Simulation summary

Compound & Space group & Method & Lattice parameter a [angstrom] & c [angstrom] & experiment \\
\hline
Zn2Mo3O8 & P63mc & optB86b-vdW & 5.779 & 9.953 & a = 5.782, c = 9.934 Å (293 K, diffraction) \\